Simulation summary

1. Mg$_2$CdZnO$_4$ [P3m1], P = 1.5 GPa: LDA cell volume per atom 12.3 Å3/atom
2. Sc$_2$Se$_2$Te [R$\bar{3}$m]: LDA cell volume per atom 24.4 Å3/atom
3. CuIn [R$\bar{3}$m]: PET-MAD-S 1.6 (machine-learned potential) cell volume per atom 17.6 Å3/atom
4. ZrS2 [I41/amd]: GFN1-xTB (tight binding) (remark: doubtful: it relaxed to a cell whose proportions differ from the given one's by over 8%) cell volume per atom 24.0 Å3/atom
5. Ba$_2$SrTi$_3$O$_9$ [Pmm2], uniaxial [010] strain of +2%: r2SCAN cell volume per atom 12.7 Å3/atom
6. Ge3Sn3N8 [P-6]: PBE cell volume per atom 14.7 Å3/atom
7. alpha-quartz SiO$_2$ [P3$_2$21], uniaxial [1$\bar{1}$00] strain of +2%: PBE cell volume per atom 13.6 Å3/atom; vs measured: unstrained SiO2 (P3121): volume 12.58 Å³/atom (diffraction)
8. KNaCl2 [P-3m1], +1.5% biaxial strain in the (0001) plane: PET-OMat-S (machine-learned potential) cell volume per atom 28.2 Å3/atom
9. MoCrC$_2$ [P$\bar{3}$m1]: MACE-MPA-0 (machine-learned potential) cell volume per atom 9.5 Å3/atom
10. Ba$_2$CdTeS$_6$ [I4/m]: PBEsol cell volume per atom 25.7 Å3/atom
11. NiSn4 [Ccce]: PET-OMat-S (machine-learned potential) cell volume per atom 23.4 Å3/atom
12. Al$_4$As$_3$Sb [R3m], P = 4 GPa: r2SCAN cell volume per atom 23.2 Å3/atom
13. double perovskite LiBa$_2$ReO$_6$ [Fm$\bar{3}$m]: PBEsol cell volume per atom 13.1 Å3/atom
14. Sc$_2$Sn$_2$O$_7$ [Fd$\bar{3}$m]: rigid-ion Morse (force field) cell volume per atom 12.2 Å3/atom
15. thortveitite-type Mn$_2$P$_2$O$_7$, +0.5% biaxial strain parallel to (100): SevenNet-0 (machine-learned potential) cell volume per atom 12.0 Å3/atom; vs measured: unstrained Mn2P2O7 (C2/m): volume 11.45 Å³/atom (diffraction)
16. K4CuCrS4 [I222]: LDA cell volume per atom 23.7 Å3/atom